{"compound": "ordered PbS₀.₅Se₀.₅", "space_group": "#156", "method": "PET-OMat-S (machine-learned potential)", "lowest zone-center optical phonon frequency (negative if imaginary) [cm⁻¹]": 36.75}
{"compound": "bismuth selenoiodide", "space_group": "#62", "system": "with the lattice vectors of BiSI", "method": "r2SCAN+D3(BJ)", "electron effective mass [m0]": 0.29}
{"compound": "InAlSb2", "space_group": "Cm", "system": "-1% uniaxial strain along [001]", "method": "PBEsol", "volume per atom [Å³/atom]": 31.7}
{"compound": "ordered Cd₀.₅Zn₀.₅ClBr", "space_group": "#8", "method": "r2SCAN+D3(BJ)", "directionally averaged hole effective mass (harmonic mean) [m0]": 1.111}
{"compound": "TlNb₂VO₈", "space_group": "#15", "method": "PBE+U", "a [Å]": 9.725, "unit-cell edge length b [Å]": 11.68, "lattice parameter c [Å]": 5.200, "lattice angle β of the conventional cell [°]": 90.60}
{"compound": "HfSSe", "system": "sheet, both in-plane lattice constants changed by +1.5%", "method": "rSCAN", "electron effective mass [m0]": 0.45}
{"compound": "cubic strontium stannate", "space_group": "#221", "measured": "SrSnO3 (Pnma): volume 13.13 Å³/atom (diffraction)", "method": "AM05", "volume per atom [Å³/atom]": 13.5}
{"compound": "IrWO₅", "space_group": "#38", "method": "vdW-DF-cx", "remark": "doubtful: it includes the strain energy of another functional's geometry", "heat of formation [eV atom⁻¹]": -1.43}
{"compound": "ordered SnS₀.₅Se₀.₅", "space_group": "#25", "system": "+0.75% [001] uniaxial strain", "method": "PBE", "longest Sn bond length in the first coordination shell [Å]": 3.271, "strain averaged over the two transverse directions [%]": -0.174}
{"compound": "ordered Cd₂Ge₀.₅Si₀.₅O₄", "space_group": "#156", "method": "PBEsol", "remark": "without LO-TO splitting", "maximum zone-center phonon frequency (no LO-TO splitting) [cm⁻¹]": 880}
{"compound": "SrHgPBr", "space_group": "Pmm2", "system": "+1% uniaxial strain along [001]", "method": "PBE", "calculated energy gap [eV]": 0.94}
{"compound": "Li₉Sn₄", "space_group": "#194", "system": "(0001) plane strained biaxially by +1.6%, remaining dimensions unchanged", "method": "PET-MAD-S 1.6 (machine-learned potential)", "E_strain [meV/atom]": 2.392, "avg. in-plane stress (+ = tension) [GPa]": 1.226}
{"compound": "ReMoSe₄", "space_group": "#187", "method": "PBE+D3(BJ)", "density [g/cm^3]": 8.522, "average distance from each atom to its closest neighbor [Å]": 2.527, "a [Å]": 3.264, "lattice parameter c [Å]": 12.63, "Re-site bond length averaged over the 6 nearest neighbours [Å]": 2.526}
{"compound": "ordered BiOCl₀.₇₅Br₀.₂₅", "space_group": "#38", "system": "(001)-plane biaxial strain: -1.5%", "method": "SevenNet-0+D3(BJ) (machine-learned potential)", "volume per atom [Å³/atom]": 19.0}
{"compound": "Gd₂Zn₆Si₃", "space_group": "#189", "method": "PBE+U", "largest on-site spin moment [μ_B]": 6.930}
{"compound": "lithium antimonate", "space_group": "#148", "measured": "c = 14.57 Å (powder)", "method": "r²SCAN", "density [g/cm^3]": 5.184, "average distance from each atom to its closest neighbor [Å]": 1.994, "a [Å]": 5.211, "lattice parameter c [Å]": 14.44, "Sb-site bond length averaged over the 6 nearest neighbours [Å]": 1.996}
{"compound": "Fe₇Pt₄Ni₃", "space_group": "#6", "method": "PBEsol", "volume per atom [Å³/atom]": 12.3}
{"compound": "GeBi₂Te₄", "system": "sheet, εyy = +1.6%, other strain components zero, y in-plane and ⊥ shortest lattice vector", "method": "HSE06@PBE", "calculated energy gap [eV]": 1.30}
{"compound": "AuSbTe₂O₈", "space_group": "#3", "method": "RPBE", "calculated direct band gap [eV]": 0.797}
{"compound": "ordered Si₀.₅Ge₀.₂₅Sn₀.₂₅", "space_group": "#160", "method": "PBEsol", "volume per atom [Å³/atom]": 24.0}
{"compound": "zinc arsenide", "space_group": "#137", "system": "with the lattice vectors of Zn₃P₂", "method": "PBEsol", "average distance from each atom to its closest neighbor [Å]": 2.383, "average first-shell bond length around the As site [Å]": 2.432}
{"compound": "NiV₂S₄", "space_group": "#12", "method": "LDA", "remark": "doubtful: it includes the strain energy of another functional's geometry", "heat of formation [eV atom⁻¹]": -1.02}
{"compound": "Pb2ZrTiO6", "space_group": "P4mm", "system": "+1.2% biaxial strain in the (001) plane", "method": "r2SCAN+rVV10", "E_strain [meV/atom]": 2.376, "avg. in-plane stress (+ = tension) [GPa]": 2.389}
{"compound": "Ni₇AuIn₄", "space_group": "#187", "system": "under an applied pressure of 4 GPa", "method": "PBEsol", "volume per atom [Å³/atom]": 13.9}